Simulation summary

Within DFT (PBEsol), GeTiO4 (space group P-4m2) (remark: without LO-TO splitting) is found to have a top zone-centre optical mode of 727 cm⁻¹.
SnO2 (space group P42/mnm) (in the PbO2 lattice) was studied in DFT (r2SCAN) (remark: without LO-TO splitting), where its top zone-centre optical mode equals 590 cm⁻¹. Measurements on unstrained SnO2 (rutile, P42/mnm) find a highest zone-centre phonon of 776 cm⁻¹ (single crystal, B2g, Raman).
wurtzite BN (under biaxial strain of +1.5% in the (0001) plane, other dimensions fixed) was studied in PBE+D3(BJ) (remark: without LO-TO splitting), where its top zone-centre optical mode equals 1102 cm⁻¹. Measurements on unstrained BN (hexagonal, AA' stacking, P63/mmc) find a highest zone-centre phonon of 1366 cm⁻¹ (Raman spectroscopy).
ScLuF6 (space group P2/m) was studied in DFT (PBEsol) (remark: without LO-TO splitting), where its top zone-centre optical mode equals 503 cm⁻¹.